Simulation summary

formula  system  method  a-axis lattice constant [angstrom]  crystallographic density D$_{x}$ [g cm⁻³]  average nearest-neighbor distance [angstrom]  minimum distance from Co to its nearest neighbors [angstrom]  maximum distance from Co to its first-shell neighbors [angstrom]  dilatation ΔV/V [%]  experimental value
cubic lanthanum cobaltite  at 3 GPa  DFT-PBEsol  3.760  7.679  2.036  1.880  1.880  -1.351  LaCoO3 (Pm-3m) at ambient pressure: a = 3.82 Å (diffraction); LaCoO3 (R-3c) at ambient pressure: density 7280 kg/m³ (298 K, theoretical density from lattice constants)